Simulation summary

## PtAgO2 (P2/m)
r²SCAN results
unit cell dimension a: 6.243 Å
unit-cell parameter b: 3.099 Å
unit-cell edge length c: 6.371 Å
ρ: 10.20 g/cm3
mean nearest-neighbour distance: 2.063 Å
lattice parameter β (conventional cell): 117.8 degrees

## Be2Cd3SSe4 (I-4m2, tetragonal), (001) plane strained biaxially by -3%
HSE06 results
unit cell dimension a: 3.820 Å
unit-cell edge length c: 30.56 Å
ρ: 5.237 g/cm3
mean nearest-neighbour distance: 2.416 Å
shortest Se–neighbor distance in the first coordination shell: 2.259 Å
longest Se bond length in the first coordination shell: 2.605 Å

## Ba3In2Bi4 (C2/m), +1.5% uniaxial strain along [001]
r²SCAN results
unit cell dimension a: 18.01 Å
unit-cell parameter b: 4.875 Å
unit-cell edge length c: 8.533 Å
ρ: 6.927 g/cm3
mean nearest-neighbour distance: 3.201 Å
shortest In–neighbor distance in the first coordination shell: 2.964 Å

## Cu2In (C2/m)
PBEsol results
unit cell dimension a: 9.878 Å
unit-cell parameter b: 3.019 Å
unit-cell edge length c: 6.361 Å
ρ: 9.072 g/cm3
mean nearest-neighbour distance: 2.555 Å
lattice parameter β (conventional cell): 111.0 degrees

## Ba2BiDyO6 (Fm-3m, cubic), under 8 GPa pressure
PBEsol results
unit cell dimension a: 8.428 Å
ρ: 8.233 g/cm3
mean nearest-neighbour distance: 2.268 Å
shortest Ba–neighbor distance in the first coordination shell: 2.980 Å
longest Ba bond length in the first coordination shell: 2.980 Å
relative change in volume ΔV/V0: -5.453 %
experiment: Ba2BiDyO6 (ordered perovskite, Fm-3m) at ambient pressure: a = 8.583 Å

## Al2Ga2N3P (R3m, rhombohedral)
r²SCAN results
unit cell dimension a: 3.282 Å
unit-cell edge length c: 33.03 Å
ρ: 4.307 g/cm3
mean nearest-neighbour distance: 1.979 Å
shortest N–neighbor distance in the first coordination shell: 1.891 Å
longest N bond length in the first coordination shell: 1.995 Å

## Cd2SeTe (P3m1)
r²SCAN results
unit cell dimension a: 4.490 Å
unit-cell edge length c: 29.35 Å
ρ: 5.592 g/cm3
mean nearest-neighbour distance: 2.713 Å

## Hf4Ru5Zn (P4/mmm, tetragonal)
r²SCAN results
unit cell dimension a: 3.216 Å
unit-cell edge length c: 15.62 Å
ρ: 13.20 g/cm3
mean nearest-neighbour distance: 2.732 Å

## tetragonal CsO2 (I4/mmm, tetragonal), (001) plane strained biaxially by +2.4%
r²SCAN results
unit cell dimension a: 4.474 Å
unit-cell edge length c: 7.228 Å
ρ: 3.786 g/cm3
mean nearest-neighbour distance: 1.875 Å
shortest O–neighbor distance in the first coordination shell: 1.342 Å
longest O bond length in the first coordination shell: 1.342 Å
experiment: unstrained CsO2 (I4/mmm): a = 4.477, c = 7.35 Å (293 K, diffraction); unstrained CsO2 (tetragonal, I4/mmm): density 3.77 g/cm³ (298 K)

## Zn3Hg5Se4Te4 (Cm)
r²SCAN results
unit cell dimension a: 15.19 Å
unit-cell parameter b: 8.707 Å
unit-cell edge length c: 7.212 Å
ρ: 7.051 g/cm3
mean nearest-neighbour distance: 2.589 Å
lattice parameter β (conventional cell): 90.14 degrees

## MnFe2Co (I4/mmm)
PBEsol results
remark: doubtful
unit cell dimension a: 3.468 Å
unit-cell edge length c: 6.992 Å
ρ: 8.908 g/cm3
mean nearest-neighbour distance: 2.452 Å

## Rh5Sn3 (Cmmm), -2.4% biaxial strain in the (001) plane
r²SCAN results
unit cell dimension a: 7.170 Å
unit-cell parameter b: 8.218 Å
unit-cell edge length c: 4.247 Å
ρ: 11.56 g/cm3
mean nearest-neighbour distance: 2.675 Å
shortest Rh–neighbor distance in the first coordination shell: 2.618 Å

## NiPt (Pmma, orthorhombic)
r²SCAN results
unit cell dimension a: 4.312 Å
unit-cell parameter b: 2.736 Å
unit-cell edge length c: 4.467 Å
ρ: 15.99 g/cm3
mean nearest-neighbour distance: 2.595 Å
shortest Pt–neighbor distance in the first coordination shell: 2.595 Å

## C2Ca (I4/mmm, tetragonal)
PBEsol results
unit cell dimension a: 3.825 Å
unit-cell edge length c: 6.346 Å
ρ: 2.293 g/cm3
mean nearest-neighbour distance: 1.688 Å
shortest Ca–neighbor distance in the first coordination shell: 2.542 Å
longest Ca bond length in the first coordination shell: 2.777 Å
experiment: a = 3.89, c = 6.38 Å (I, tetragonal), density 2.222 g/cm³

## Mo5Ti3 (P4/mmm, tetragonal), (110) plane strained biaxially by -1.2%
r²SCAN results
unit cell dimension a: 3.147 Å
unit-cell edge length c: 12.55 Å
ρ: 8.331 g/cm3
mean nearest-neighbour distance: 2.664 Å
shortest Ti–neighbor distance in the first coordination shell: 2.682 Å
longest Ti bond length in the first coordination shell: 3.147 Å

## NaCuSe (P63/mmc)
PBEsol results
unit cell dimension a: 4.075 Å
unit-cell edge length c: 8.254 Å
ρ: 4.630 g/cm3
mean nearest-neighbour distance: 2.612 Å

## SSb4Se3Te2 (R3m, rhombohedral), (0001) plane strained biaxially by -1%
HSE06+D3 results
unit cell dimension a: 4.026 Å
unit-cell edge length c: 59.72 Å
ρ: 6.009 g/cm3
mean nearest-neighbour distance: 2.837 Å
shortest Se–neighbor distance in the first coordination shell: 2.775 Å
longest Se bond length in the first coordination shell: 2.982 Å

## C9H9ClO3 (P2_1, monoclinic)
r2SCAN+D3(BJ) results
unit cell dimension a: 6.219 Å
unit-cell parameter b: 6.910 Å
unit-cell edge length c: 10.48 Å
ρ: 1.527 g/cm3
mean nearest-neighbour distance: 1.160 Å
lattice parameter β (conventional cell): 104.3 degrees
experiment: a = 6.377, b = 6.972, c = 10.514 Å (122 K, on the paper's own axes)

## Al2GaP3 (Cc, monoclinic), +2% axial strain in the [100] direction
HSE06 results
unit cell dimension a: 6.831 Å
unit-cell parameter b: 11.53 Å
unit-cell edge length c: 6.707 Å
ρ: 2.904 g/cm3
mean nearest-neighbour distance: 2.368 Å
shortest Al–neighbor distance in the first coordination shell: 2.367 Å

## CaO8SrY4 (Amm2, orthorhombic), (001) plane strained biaxially by +1.2%
r²SCAN results
unit cell dimension a: 11.13 Å
unit-cell parameter b: 3.373 Å
unit-cell edge length c: 10.98 Å
ρ: 4.922 g/cm3
mean nearest-neighbour distance: 2.275 Å
shortest Ca–neighbor distance in the first coordination shell: 2.314 Å

## Cu2MgSe4Si (Pmn2_1, orthorhombic)
HSE06 results
unit cell dimension a: 7.975 Å
unit-cell parameter b: 6.829 Å
unit-cell edge length c: 6.533 Å
ρ: 4.624 g/cm3
mean nearest-neighbour distance: 2.355 Å
shortest Se–neighbor distance in the first coordination shell: 2.281 Å
experiment: a = 7.953, b = 6.797, c = 6.507 Å (single crystal, 293 K, single-crystal X-ray diffraction, on the paper's own axes), density 4.676 g/cm³ (orthorhombic, single crystal, calculated from X-ray cell)

## AlNi12Si3 (P4/mmm, tetragonal), +4.5% axial strain in the [001] direction
r²SCAN results
unit cell dimension a: 3.430 Å
unit-cell edge length c: 14.55 Å
ρ: 7.912 g/cm3
mean nearest-neighbour distance: 2.426 Å
shortest Al–neighbor distance in the first coordination shell: 2.425 Å
longest Al bond length in the first coordination shell: 2.551 Å

## VZr2TaSi4 (Pmmm), at 12 GPa
r²SCAN results
unit cell dimension a: 3.593 Å
unit-cell parameter b: 4.425 Å
unit-cell edge length c: 7.493 Å
ρ: 7.342 g/cm3
mean nearest-neighbour distance: 2.553 Å
average Zr-site bond length (12 nearest neighbors): 2.837 Å

## YFeIrSi2 (I-4m2), -1% biaxial strain in the (001) plane
r²SCAN results
unit cell dimension a: 3.979 Å
unit-cell edge length c: 9.763 Å
ρ: 8.447 g/cm3
mean nearest-neighbour distance: 2.471 Å
shortest Y–neighbor distance in the first coordination shell: 3.078 Å
longest Y bond length in the first coordination shell: 3.149 Å